[DFT (PBEsol)] GaScLa₂O₆ in C2/m: volume = 12.3 Å³/atom
[DFT (PBEsol)] Ni₃Co₃Mo₄ in P3m1: volume = 12.6 Å³/atom
[DFT (PBEsol)] Ti₅Si in R32, pressure: 2.5 GPa: volume = 15.4 Å³/atom
[PET-OMat-S (machine-learned potential)] GaHgZnV in Pmmm: volume = 16.3 Å³/atom
[PET-OMat-S (machine-learned potential)] Sr3RuO6 in C2/m, -1.5% uniaxial strain along [100]: volume = 14.9 Å³/atom
[MACE-MPA-0 (machine-learned potential)] CoMnVGe in P4mm: volume = 12.0 Å³/atom
[DFT (r2SCAN)] Ir₉CrV₂ in P4/mmm: volume = 13.8 Å³/atom
[DFT (PBEsol)] Co₂TaY₂ in Immm, biaxial ε_∥ = +1.5%, (001) plane: volume = 18.9 Å³/atom
[rev-vdW-DF2] Sn₄SeS₃ in Cm, Cm configuration, 40% heteroatomic pairs: volume = 24.9 Å³/atom
[DFT (r2SCAN)] Al₅W₂Ti in P4/mmm: volume = 15.1 Å³/atom
[DFT (r2SCAN)] CaAu3Ga in I4mm: volume = 20.8 Å³/atom [experiment: CaAu3Ga (Pa-3): volume = 18.77 Å³/atom (273 K, diffraction)]
[CHGNet 0.3.0 (machine-learned potential)] manganese telluride in P6₃/mmc (remark: not the ground state): volume = 22.7 Å³/atom [experiment: MnTe (Fm-3m): volume = 26.73 Å³/atom (diffraction)]
[DFT (PBEsol)] MnCo2Zn3 in Cmmm: volume = 12.0 Å³/atom
[DFT (r2SCAN)] BiPd₆Pb in Amm2: volume = 17.0 Å³/atom
[DFT (PBEsol)] WMo4Si3 in I4/mcm: volume = 14.1 Å³/atom
[DFT (PBEsol)] MoV₃C₄ in P4/mmm: volume = 9.1 Å³/atom
[DFT (PBEsol)] Zn₂IrMgO₆ in R3: volume = 10.5 Å³/atom
[PET-MAD-S 1.6 (machine-learned potential)] GeSi6C in Amm2, +0.75% uniaxial strain along [001]: volume = 17.7 Å³/atom
[AM05] GaAlCu₂O₄ in P6̄m2: volume = 10.5 Å³/atom
[PET-OMat-S (machine-learned potential)] Rh₂ScYbTe₂ in P4̄m2, biaxial ε_∥ = +1%, (001) plane: volume = 22.0 Å³/atom
[Stillinger-Weber (force field)] ZnHg₃Se₄ in Amm2: volume = 26.7 Å³/atom
[DFT (r2SCAN)] Y6FeO12 in R-3: volume = 13.1 Å³/atom
[hybrid DFT (HSE06)] AlZr₃S in Cmcm: volume = 19.9 Å³/atom
[rev-vdW-DF2] TiHfS₂Se₂ in P3̄m1, biaxial ε_∥ = +0.5%, (0001) plane: volume = 21.8 Å³/atom